FePS3 (C2/m): theory against experiment

Highest zone-center phonon (calculated without LO-TO splitting)
- calculated, rev-vdW-DF2: 509 cm⁻¹
- calculated, GGA-PBEsol: 504 cm⁻¹
- calculated, BEEF-vdW: 552 cm⁻¹
- calculated, r2SCAN+rVV10: 571 cm⁻¹
- calculated, RPBE: 545 cm⁻¹
- calculated, DFT-LDA: 476 cm⁻¹
- calculated, revPBE: 547 cm⁻¹
- calculated, vdW-DF3-opt2: 506 cm⁻¹
- calculated, PBE+U: 552 cm⁻¹
- calculated, vdW-DF-cx: 508 cm⁻¹
- calculated, GGA-PBE: 551 cm⁻¹
- calculated, vdW-DF2: 501 cm⁻¹
- calculated, rVV10: 526.2 cm⁻¹
- calculated, optB88-vdW: 516 cm⁻¹
- lab: 580 cm⁻¹ (at room temperature, by Raman scattering, on a single crystal)